Computed values

At the r²SCAN level, barium strontium tantalum oxide (Ba3SrTa2O9) in No. 194 (-0.8% biaxial strain parallel to (10-10)) shows a V/N of 16.5 Å^3/atom. Measurements on unstrained Ba3SrTa2O9 (P63/mmc) find a volume of 16.34 Å³/atom (diffraction).

According to PET-OMat-S+D3(BJ) (machine-learned potential), Ga5P4As in I-4 has a V/N of 20.7 Å^3/atom.